monoclinic LiCrVO3 (lithium chromium vanadium oxide) (#12); r2SCAN+U; density 4.76 g cm⁻³; signed distance to the hull of all other phases (positive above) 14 meV per atom
Cu3TeSe3Cl (R3m); r2SCAN+rVV10; G-modulus 14 GPa; modulus of elasticity in tension 40 GPa
orthorhombic UNb2B4 (uranium niobium boride) (#71), ISPIN = 1; DFT (r2SCAN); density 9.48 g cm⁻³; cohesive energy E_c 6.76 eV/atom; DOS at the Fermi level 0.455 per eV per atom
Sr3H2Br4 (P21/m); DFT (PBE); ΔH_f -1.61 eV/atom
Ti3TaSn2B4 (P-6m2); DFT (PBE); V/N 13.1 Å³ per atom
rhombohedral KCoBr3 (potassium cobalt bromide) (#167); r2SCAN+rVV10; density 4.24 g cm⁻³; signed distance to the hull of all other phases (positive above) 46 meV per atom; cohesive energy E_c 3.20 eV/atom
cubic NaTl2InF6 (sodium thallium indium fluoride) (#225); hybrid DFT (HSE06); V/N 16.9 Å³ per atom
orthorhombic Li7CuF9 (lithium copper fluoride) (#42); DFT (r2SCAN); computed E_g^dir 1.37 eV
Ba2NiTcO6 (P63mc); r2SCAN+U; computed electronic band gap 0.12 eV
RbFeN2 (Fd-3m); DFT (r2SCAN); G-modulus 40 GPa; modulus of elasticity in tension 109 GPa
α-BiI; HSE06+D3; ΔH_f -0.30 eV/atom
triclinic OsC2O2I3 (#1); r2SCAN+D3; ΔH_f -0.49 eV/atom
rhombohedral NiMnSe2 (nickel manganese selenide) (#160); DFT (r2SCAN); computed electronic band gap 0.00 eV
CeFe3Rh12 (R-3m); DFT (r2SCAN); net spin moment 0.00 Bohr magnetons per atom
tetragonal Mg(HCO2)2 (#122); DFT (PBE); V/N 37.9 Å³ per atom
YMgZn (P-62m); DFT (r2SCAN); ΔH_f -0.32 eV/atom
Zr2Ni2AlSb (R3m); DFT (r2SCAN); net spin moment 0.00 Bohr magnetons per atom
monoclinic K2NiMnCl6 (potassium nickel manganese chloride) (#14); r2SCAN+U; net spin moment 0.00 Bohr magnetons per atom
tetragonal BaLuHgF7 (barium lutetium mercury fluoride) (#107); DFT (r2SCAN); density 7.64 g cm⁻³; signed distance to the hull of all other phases (positive above) 55 meV per atom; cohesive energy E_c 4.77 eV/atom
orthorhombic ClO2F3 (#62); diffusion Monte Carlo on cohesion (with LDA's fixed nodes, against r2SCAN); DMC correction to the cohesive energy -0.27 eV/atom
orthorhombic Na2CdS2 (sodium cadmium sulfide) (#60); DFT (r2SCAN); density 3.10 g cm⁻³; signed distance to the hull of all other phases (positive above) 24 meV per atom; cohesive energy E_c 2.92 eV/atom
NaReO4 (Cmcm); DFT (r2SCAN); G-modulus 7 GPa; modulus of elasticity in tension 18 GPa
monoclinic LiMnO2 (lithium manganese oxide) (#5); DFT (r2SCAN); ΔH_f -2.15 eV/atom; vs experiment: LiMnO2 (Pmmn): formation enthalpy -839.4 kJ/mol (powder, 300 K)
Hf5Ga4Pb (P4/m); DFT (r2SCAN); bulk modulus B_0 119 GPa
Zn(OH)2·2H2O (C2), compare: mixture; RPBE; volume calculated with the RPBE functional 9.55 Å³ per atom; RPBE enthalpy of formation ΔH_f at 0 K -0.962 eV/atom
orthorhombic YBO3 (#20); DFT (r2SCAN); density 5.08 g cm⁻³; signed distance to the hull of all other phases (positive above) 144 meV per atom; cohesive energy E_c 7.00 eV/atom
Th3O4S2 (I4/mmm), gap: G0W0, wavelength: 589, thickness: 500; r2SCAN+rVV10; computed E_P at the smallest direct gap 0.00 eV
Ag4AuSbTe4 (Cc); r2SCAN+rVV10; computed E_g^dir 0.23 eV
BeAl2S4 (Fd-3m); a fit to the RPA's screening (on r2SCAN's bands); reciprocal screening length 1.33 Å⁻¹
cubic LiBeN (lithium beryllium nitride) (#198); DFT (PBE); computed E_g^dir 3.31 eV
rhombohedral PtO2 (platinum oxide) (#166); hybrid DFT (HSE06); computed E_g^dir 3.61 eV
tetragonal RhIrBe2 intermetallic (#139); DFT (r2SCAN); V/N 10.7 Å³ per atom